According to PBE, S [P3121, No. 152] (remark: doubtful) has a lattice constant a of 5.173 Å. At the optB88-vdW level, WZrO5 [I4mm, No. 107] shows a formation energy of -2.76 eV per atom. According to PBEsol, GaAlAs2 [P-4m2] (-1.5% biaxial strain in the (001) plane) has an energy relative to the unstrained cell of 3.792 meV/atom and a mean in-plane stress, positive in tension of -1.752 GPa. According to optB88-vdW, wurtzite CdS has a volume of 25.9 Å³ per atom. In the lab, it shows a volume of 25.12 Å³/atom (diffraction). At the PBEsol level, AlY2ScN4 [P-42m, No. 111] shows an electron effective mass of 0.33 electron masses. According to LDA, Fe5Co3Ni2 [P4/mmm] has a density of states within about 0.2 eV of the Fermi level of 1.127 states/eV per atom, a spin polarisation near the Fermi level of -63.64 % and a largest spin moment on one atom of 2.635 μB. At the MACE-MPA-0 (machine-learned potential) level, PbHfSr2O6 [Fm-3m, No. 225] shows a bulk modulus of 144 GPa. According to PET-OMAD-S (machine-learned potential), CsCl-type MgY (remark: without LO-TO splitting) has a highest zone-center phonon of 224 cm⁻¹. According to rigid-ion Morse (force field), tetragonal TiSrO3 [I4/mcm, No. 140] (remark: doubtful) has a volume of 12.1 Å³ per atom. When it is measured, the volume is 11.84 Å³/atom (diffraction). At the r²SCAN level, Nb5P6 [P63/mcm, No. 193] shows a density of states within about 0.4 eV of the Fermi level of 0.476 states/eV per atom. According to HSE06@PBE, ZnHgS2 [P3m1, No. 156] has a computed band gap of 1.30 eV. According to PBEsol, Al3GaO6 [R3, No. 146] (+4.5% [0001] uniaxial strain) has an energy relative to the unstrained cell of 20.37 meV/atom and a uniaxial stress, positive in tension of 16.79 GPa. At the PBE level, V2NaS4 [P2/m, No. 10] shows a density of states within about 0.2 eV of the Fermi level of 0.607 states/eV per atom, a spin polarisation near the Fermi level of -9.06 % and a largest spin moment on one atom of 0.872 μB. According to PBEsol, stannite Cu2CdSnSe4 [I-42m] (+1% uniaxial strain along [110]) has a volume of 24.1 Å³ per atom. In experiments on unstrained Cu2CdSnSe4 (I-42m), the volume is 24.26 Å³/atom (diffraction). According to PBE, In2GaAs3 [Cc] has a volume of 27.6 Å³ per atom. At the PBEsol level, Ti3WHfC5 [R3m, No. 160] (+2% [0001] uniaxial strain) shows a lattice constant a of 3.073 Å, a lattice constant c of 38.62 Å, a density of 8.930 g/cm³, a mean distance to the nearest neighbour of 2.178 Å, a shortest distance from C to its first shell of neighbours of 2.164 Å and a longest distance from C to its first shell of neighbours of 2.283 Å. According to PET-OMAD-S (machine-learned potential), LiMg2Pt [Fm-3m] (-0.5% biaxial strain in the (001) plane) has a lowest optical phonon at the zone centre (negative if imaginary) of 159.0 cm⁻¹. At the LDA level, SnCoCu2Se4 [Fmm2, No. 42] shows a magnetic moment of 0.00 μB per atom. According to r²SCAN, InCa3 [Fm-3m, No. 225] (biaxially strained by +1% in the (001) plane) has a computed band gap of 0.00 eV. According to PBE, SiO2 [C2/c, No. 15] has a shortest distance from O to its first shell of neighbours of 1.625 Å and a longest distance from O to its first shell of neighbours of 1.637 Å. According to PET-OMAD-S (machine-learned potential), MoCoGe2 [P21, No. 4] (+2% [010] uniaxial strain) has an energy relative to the unstrained cell of 3.767 meV/atom and a uniaxial stress, positive in tension of 4.423 GPa. At the LDA level, 4H-SiC (biaxially strained by +0.75% in the (0001) plane) shows a computed band gap of 2.19 eV. As measured, unstrained SiC (4H, P63mc) has a band gap of 3.3 eV. At the PET-OMat-S (machine-learned potential) level, Sn4AgFe6 [R-3m, No. 166] shows a lowest optical phonon at the zone centre (negative if imaginary) of -51.50 cm⁻¹. According to HSE06, Ga3PAsSb [Cm, No. 8] has a computed band gap of 0.93 eV.